Calculated properties

At the PET-OMat-S (machine-learned potential) level, C1 Hf2 N3 Zr2 (R3m) shows an enthalpy of formation of -1.6 eV/atom.

At the SCAN level, elemental silicon-I shows a Poisson's ratio (Hill) of 0.212, a theoretical Vickers hardness (H_v, empirical model) of 10.44 GPa, a polycrystalline longitudinal sound velocity of 9.001 km/s, a transverse wave speed c_T in a polycrystalline solid of 5.439 km/s and an elastic Debye temperature θ_D of 659.9 K. As measured, it has a Poisson's ratio of 0.28 (cubic), a Vickers hardness of 12 GPa, a longitudinal speed of sound of 8429 m/s, a transverse speed of sound of 5.34 km/s and a Debye temperature of 625 K (approximate value).